Computed values

CoPd3 intermetallic (P4/mmm) by GGA-PBEsol → DOS within ~0.2 eV of EF 1.027 states/eV per atom, ⟨vF⟩ 3.548 10⁵ m/s, spin polarization P close to the Fermi level -53.69 %, maximum site-projected spin moment 2.060 Bohr magnetons [measured: CoPd3 (alloy, Fm-3m): ordered moment = 2 μB (for Co, neutron diffuse scattering)]
PtNiZn3 (C2/c), (001) surface, 8.6 Å film by r²SCAN → DOS within ~0.2 eV of EF 0.379 states/eV per atom
MgHf4In5 (P4/mmm), (101) surface, 6.1 Å film by HISS (remark: doubtful: it includes the strain energy of another functional's geometry) → surface energy 1.54 J/m2
Mg4IrCu2 intermetallic (R-3m), (0001) slab, 7.0 Å film by HSE → WF 3.32 eV
RuIn2BiO8 (Cmmm) by r²SCAN → unit-cell parameter a 6.729 Å, b-axis lattice constant 6.884 Å, length of lattice vector c 6.531 Å
K3TeH (Pm-3m), neutral K vacancy, 40-atom cell by SCAN+rVV10 → net spin magnetic moment per cell 0.999 Bohr magnetons, maximum site-projected spin moment 0.059 Bohr magnetons
AuCu4In intermetallic (F-43m), Ge substitutional on In, 1 in 4 by AM05 → DOS within ~0.4 eV of EF 0.361 states/eV per atom
M-YTaO4 (C2/c), Sn substituting for Y, 1 in 4 by r²SCAN (remark: doubtful: the moment doesn't fit the electron count, so bands are partly filled on this k-mesh) → calculated largest gap near EF 2.166 eV, calculated gap between the highest occupied and lowest unoccupied levels 0.000 eV [measured: undoped YTaO4 (C2/c): band gap = 5.0 eV (transmittance)]
Mn2Ni4Zn3 intermetallic (C2/m) by MACE-MPA-0 (machine-learned potential) → enthalpy of formation -0.18 eV atom⁻¹
Ti5Cr3N8 (P4mm) by GGA-PBEsol → unit-cell parameter a 2.947 Å, length of lattice vector c 16.58 Å
Sc2FeRh5B2 (P4/mbm), Ta substituting for Sc, 1 in 8 by PBEsol+DMFT → maximum dynamically screened moment of a d shell in the paramagnetic state 2.890 Bohr magnetons, largest unscreened (instantaneous) d-shell local moment 3.027 Bohr magnetons
Zr2TiSe3Te3 (Cm), Br substitutional on Se (next to 3 Zr), 1 in 9 by r²SCAN (remark: doubtful: it includes the strain energy of another functional's geometry) → substitutional energy -0.17 eV
LuS2 (P21/c) by GGA-PBEsol → unit-cell parameter a 7.688 Å, b-axis lattice constant 3.764 Å, length of lattice vector c 7.615 Å, calculated density 7.206 g/cm3, avg. NN distance rNN 2.521 Å, ∠(a, c) of the conventional cell 90.03 °
BN (P-6m2), Au substitutional on B (site 1 of 2), 5.56% Au by HSE → calculated largest gap near EF 1.891 eV, calculated gap between the highest occupied and lowest unoccupied levels 1.721 eV, net spin magnetic moment per cell 1.994 Bohr magnetons, maximum site-projected spin moment 0.395 Bohr magnetons [measured: undoped BN (P-6m2): optical gap = 6.04 eV (deep-UV cryogenic micro-photoluminescence of the exciton)]
InNbO4 (P2/c), Zn substituting for Nb, 1 in 4 by r²SCAN → calculated largest gap near EF 2.756 eV, calculated gap between the highest occupied and lowest unoccupied levels 0.156 eV
Bi2InO4F (C2/m), (010) slab, 5.1 Å film by r²SCAN+D3(BJ) → CBM depth below vacuum 4.04 eV
D019 Ti3In (P6_3/mmc), Mn substitutional on Ti, 1 in 18 by r²SCAN (remark: doubtful: the cells may be in different spin or electronic states, so their differences needn't come from the stated change) → unit-cell parameter a 5.912 Å, length of lattice vector c 4.774 Å, mean dopant–neighbour distance over the 12 closest atoms 2.941 Å, lattice volume change on a per-atom basis 1.058 %
Pt2Au2Cu3 (P-1), neutral Pt-on-Cu antisite (next to 4 Au, 6 Cu and 2 Pt), 28-atom cell, from the pure elements by PET-OMAD-S (machine-learned potential) → defect formation energy 0.16 eV
SiS2 (C2/c) by HSE06+D3(BJ) → volume per atom 23.1 Å^3/atom [measured: SiS2 (I-42d): volume = 21.34 Å³/atom (diffraction)]
lanthanum nickel aluminum germanide (LaNiAl4Ge2) (R-3m), (10-10) slab, 4.7 Å film by r²SCAN → surface energy 1.34 J/m2
CaC2N2S2 (C2/c) by WC → calculated largest gap near EF 3.387 eV, calculated gap between the highest occupied and lowest unoccupied levels 3.387 eV
CdZn4SeTe4 (R3m), (11-20) slab, 6.4 Å film by GGA-PBEsol → calculated band-gap energy 1.59 eV
Mo2RhNi intermetallic (I4/mmm), (100) slab, 7.5 Å film by GGA-PBEsol → DOS within ~0.2 eV of EF 0.966 states/eV per atom
silver chromium telluride (AgCrTe2) (R-3m) by GGA-PBEsol → DOS within ~0.2 eV of EF 0.184 states/eV per atom, ⟨vF⟩ 3.212 10⁵ m/s, spin polarization P close to the Fermi level 56.71 %, Hill shear modulus 10.59 GPa, Hill-averaged Young's modulus 29.61 GPa, stiffness matrix element C11 54.20 GPa